* Ga₂S₃ (Pbcn): vdW-DF-C09 computed E_g 0.53 eV [expt.: Ga2S3 (monoclinic, Cc): band gap = 3.05 eV (single crystal, 300 K, thermoreflectance)]
* BaPbS₂ (R-3m): DFT (r2SCAN) highest zone-center phonon frequency of the computed cell 234.7 1/cm
* Cu₂ZnSnS₄ (I-4), +1.2% biaxial strain in the (001) plane: DFT (r2SCAN) a-axis lattice constant 5.479 Å, c 10.66 Å, ρ_calc 4.560 g/cm^3, average nearest-neighbor distance ⟨d_NN⟩ 2.330 Å, shortest Sn–neighbor distance in the first coordination shell 2.444 Å, distance from Sn to its farthest first-shell neighbor 2.444 Å [expt.: unstrained Cu2ZnSnS4 (kesterite, I-4): a = 5.427, c = 10.854 Å, density = 4.56 g/cm³]
* NaSr₂InI₂Br₄ (P1): BEEF-vdW volume 41.6 Å³/atom